Calculated properties

δ-CsPbI$_{3}$, at the r2SCAN+rVV10 geometry by G0W0 from HSE06 → computed direct band gap 4.14 eV
KAg2SbS3 (P-1) by DFT (PBEsol) → heat of formation -0.45 eV atom⁻¹
PdSe (P4$_{2}$/mbc) by PBE0 → heat of formation -0.52 eV atom⁻¹
diamond cubic Si, at the r2SCAN geometry by evGW0 → computed direct band gap 3.46 eV [measured: smallest direct gap 3.4 eV (diamond, approximate)]
CeCoIn$_{5}$ (P4/mmm) by HSEsol (remark: in its own antiferromagnetic order) → magnetic moment per atom 0.00 Bohr magnetons per atom
cubic RbBH$_{4}$ (F$\bar{4}$3m) by r2SCAN meta-GGA → bulk elastic modulus 14 GPa [measured: RbBH4 (Fm-3m): bulk modulus 14.5 GPa]
PdCrO$_{2}$ delafossite by SCAN → c$_{33}$ 563 GPa, c$_{44}$ 52.3 GPa, c$_{66}$ 78.9 GPa
orthorhombic perovskite NaOsO$_{3}$ by r2SCAN meta-GGA → heat of formation -1.46 eV atom⁻¹
half-Heusler YNiSb by r²SCAN+D4 → heat of formation -1.00 eV atom⁻¹
Yb$_{2}$Ti$_{2}$O$_{7}$ (Fd$\bar{3}$m) by PBE+D3 → heat of formation -3.10 eV atom⁻¹
Tl$_{2}$TeBr$_{6}$ (P4/mnc) by HSE06 hybrid DFT → volume per atom 35.5 Å³ per atom [measured: volume 33.10 Å³/atom (diffraction)]
ZnIn2Te4 (I-4) by vdW-DF2 → computed direct band gap 0.45 eV [measured: smallest direct gap 1.87 eV (reflectivity)]
FeB-type YNi (Pnma) by HSEsol → heat of formation -0.42 eV atom⁻¹
α-MnS by OFR2 → lattice parameter a 5.086 Å [measured: a = 5.192 Å (NaCl type (B1), 130 K)]
LiAlSi2O6 (C2/c) by optB88-vdW → shear modulus of a randomly oriented polycrystal 79.2 GPa, effective isotropic Young modulus Y 200 GPa, Poisson's ratio of a randomly oriented polycrystal 0.262, c$_{11}$ 216 GPa, c$_{12}$ 91.5 GPa, c$_{13}$ 103 GPa [measured: shear modulus 72 GPa (spodumene, single crystal, 298 K, isotropic average), Poisson's ratio 0.26 (spodumene, isotropic Voigt-Reuss-Hill average from single-crystal elastic constants); LiAlSi2O6 (keatite type, P41212): Young's modulus 118 GPa (ceramic)]
TmZn (Pm-3m) by RPBE → c$_{33}$ 90.0 GPa, c$_{44}$ 45.8 GPa, c$_{66}$ 45.8 GPa [measured: C44 52.2 GPa (300 K)]
KTiO(AsO4) (Pna21), on the r2SCAN+rVV10 structure by r2SCAN meta-GGA → electronic dielectric constant 3.53
cubic BSb by LAK → volume per atom 18.9 Å³ per atom
GdRh (Pm$\bar{3}$m) by r²SCAN+D3 → lattice parameter a 3.424 Å [measured: a = 3.443 Å (CsCl type)]
beta-GaN by BLYP → heat of formation -0.34 eV atom⁻¹ [measured: GaN (P63mc): formation enthalpy -100 kJ/mol, or -0.54 eV/atom]
CdCl2-type CoCl2 (R-3m) by PBEsol+U (remark: on the crystal relaxed again in that, with a U of 3.32 eV on Co; relaxed again to a c axis 7% longer than its ground state's) → ε(0) 5.4
o-LiBH$_{4}$ by optB88-vdW → heat of formation -0.39 eV atom⁻¹ [measured: formation enthalpy -190 kJ/mol, or -0.329 eV per atom (at 298 K, by solution calorimetry)]
Na3Si17 (Fd-3m) by SCAN → heat of formation 0.01 eV atom⁻¹
HfAu$_{2}$ (I4/mmm) by DFT-LDA → volume per atom 17.5 Å³ per atom